Task: estimate the r2SCAN result for Sm4Bi3 (I-43d) (remark: 4f moments left out).
Answer: maximum local magnetic moment 0.31 μ_B, net magnetization 0.14 T, magnitude of the spin polarisation of the Fermi-level density of states 18 % and energy by which FM order is favored over the best competing order 14 meV per magnetic atom

Q: What does r2SCAN give for LiTiF4 (I4_1md)?
A: The maximum local magnetic moment is 0.68 μ_B, the net magnetization is 0.00 T and the energy by which FM order is favored over the best competing order is -92 meV per magnetic atom.

Q: What does r2SCAN give for Gd3CuSi3 (Imm2)?
A: The maximum local magnetic moment is 7.25 μ_B, the net magnetization is 1.81 T, the magnitude of the spin polarisation of the Fermi-level density of states is 29 % and the energy by which FM order is favored over the best competing order is 10 meV per magnetic atom.

Q: What does r2SCAN give for UAu2Bi7 (P4/nmm)?
A: The maximum local magnetic moment is 2.59 μ_B, the net magnetization is 0.00 T, the magnitude of the spin polarisation of the Fermi-level density of states is 0.0 % and the energy by which FM order is favored over the best competing order is -7 meV per magnetic atom.

Q: What does r2SCAN give for TaMnFe (Imma)?
A: The maximum local magnetic moment is 2.34 μ_B, the net magnetization is 1.07 T, the magnitude of the spin polarisation of the Fermi-level density of states is 3 % and the energy by which FM order is favored over the best competing order is 63 meV per magnetic atom.

Task: estimate the PBE result for ThCr2Si2-type LaCo2P2 (I4/mmm).
Answer: maximum local magnetic moment 0.44 μ_B, net magnetization 0.13 T, magnitude of the spin polarisation of the Fermi-level density of states 36 % and energy by which FM order is favored over the best competing order 0.0 meV per magnetic atom
As measured, it has an ordered moment of 0.46 μB (single crystal, for Co, 2 K, spontaneous magnetisation per Co) and a saturation moment per atom of 0.156 μB (tetragonal, magnetic measurement).

Q: What does r2SCAN give for Ti2Co4GeAs (P4/mmm)?
A: The maximum local magnetic moment is 1.31 μ_B, the net magnetization is 0.59 T, the magnitude of the spin polarisation of the Fermi-level density of states is 99 % and the energy by which FM order is favored over the best competing order is 137 meV per magnetic atom.

Task: estimate the r2SCAN result for V3CoB2 (Pmm2).
Answer: maximum local magnetic moment 1.56 μ_B, net magnetization 0.42 T, magnitude of the spin polarisation of the Fermi-level density of states 54 % and energy by which FM order is favored over the best competing order 21 meV per magnetic atom

Q: What does PBE give for GdCrBeB6 (Imm2)?
A: The maximum local magnetic moment is 6.87 μ_B, the net magnetization is 0.95 T, the magnitude of the spin polarisation of the Fermi-level density of states is 1 % and the energy by which FM order is favored over the best competing order is 3 meV per magnetic atom.

Task: estimate the r2SCAN result for CaGdTi3N5 (R3m) (remark: the magnetic order is undecided).
Answer: maximum local magnetic moment 6.89 μ_B, net magnetization 0.72 T, magnitude of the spin polarisation of the Fermi-level density of states 1 % and energy by which FM order is favored over the best competing order 1 meV per magnetic atom

Q: What does r2SCAN+U give for Cr2Si4O11 (P1)?
A: The maximum local magnetic moment is 2.40 μ_B, the net magnetization is 0.00 T and the energy by which FM order is favored over the best competing order is -121 meV per magnetic atom.

Task: estimate the r2SCAN result for Cu3Mo2O8(OH)2 (P-1).
Answer: maximum local magnetic moment 0.70 μ_B, net magnetization 0.06 T and energy by which FM order is favored over the best competing order -2 meV per magnetic atom

Task: estimate the r2SCAN+rVV10 result for BiCrCl6 (R3).
Answer: maximum local magnetic moment 2.68 μ_B, net magnetization 0.00 T and energy by which FM order is favored over the best competing order -1 meV per magnetic atom

Q: What does PBE give for Sc3Sn (Pm-3m)?
A: The maximum local magnetic moment is 0.49 μ_B, the net magnetization is 0.26 T, the magnitude of the spin polarisation of the Fermi-level density of states is 24 % and the energy by which FM order is favored over the best competing order is 21 meV per magnetic atom.

Q: What does r2SCAN give for BaLaMgRuO6 (Pc)?
A: The maximum local magnetic moment is 1.53 μ_B, the net magnetization is 0.00 T and the energy by which FM order is favored over the best competing order is -31 meV per magnetic atom.

Q: What does r2SCAN give for LuCo5P3 (Pnma) (remark: the magnetic order is undecided)?
A: The maximum local magnetic moment is 1.41 μ_B, the net magnetization is 0.11 T, the magnitude of the spin polarisation of the Fermi-level density of states is 5 % and the energy by which FM order is favored over the best competing order is -3 meV per magnetic atom.

Task: estimate the r2SCAN+rVV10 result for NbSeS (P6_3mc) (remark: the magnetic order is undecided).
Answer: maximum local magnetic moment 0.46 μ_B, net magnetization 0.16 T, magnitude of the spin polarisation of the Fermi-level density of states 69 % and energy by which FM order is favored over the best competing order 2 meV per magnetic atom

Q: What does r2SCAN give for CaVSiO5 (Cc)?
A: The maximum local magnetic moment is 0.73 μ_B, the net magnetization is 0.00 T and the energy by which FM order is favored over the best competing order is -1 meV per magnetic atom.

Task: estimate the r2SCAN result for orthorhombic perovskite CaMnO3.
Answer: maximum local magnetic moment 2.41 μ_B, net magnetization 0.00 T and energy by which FM order is favored over the best competing order -42 meV per magnetic atom
Experimentally, it has an ordered moment of 2.6 μB (for Mn).

Q: What does r2SCAN+rVV10 give for Rb2NiVCl6 (Fm-3m)?
A: The maximum local magnetic moment is 2.52 μ_B, the net magnetization is 0.25 T and the energy by which FM order is favored over the best competing order is 15 meV per magnetic atom.

Q: What does r2SCAN give for U3Pt3Ga8 (Imm2)?
A: The maximum local magnetic moment is 2.57 μ_B, the net magnetization is 0.00 T, the magnitude of the spin polarisation of the Fermi-level density of states is 0.0 % and the energy by which FM order is favored over the best competing order is -56 meV per magnetic atom.

Q: What does r2SCAN give for Rb2Pt3O8 (C2/m) (remark: the magnetic order is undecided)?
A: The maximum local magnetic moment is 0.22 μ_B, the net magnetization is 0.00 T, the magnitude of the spin polarisation of the Fermi-level density of states is 0.0 % and the energy by which FM order is favored over the best competing order is -1 meV per magnetic atom.

Q: What does r2SCAN+U give for Cs3NiSiO5 (P2_1)?
A: The maximum local magnetic moment is 0.95 μ_B, the net magnetization is 0.00 T and the energy by which FM order is favored over the best competing order is -3.3 meV per magnetic atom.

Task: estimate the r2SCAN result for NiSe (R3m).
Answer: maximum local magnetic moment 0.51 μ_B, net magnetization 0.00 T, magnitude of the spin polarisation of the Fermi-level density of states 0.0 % and energy by which FM order is favored over the best competing order -6 meV per magnetic atom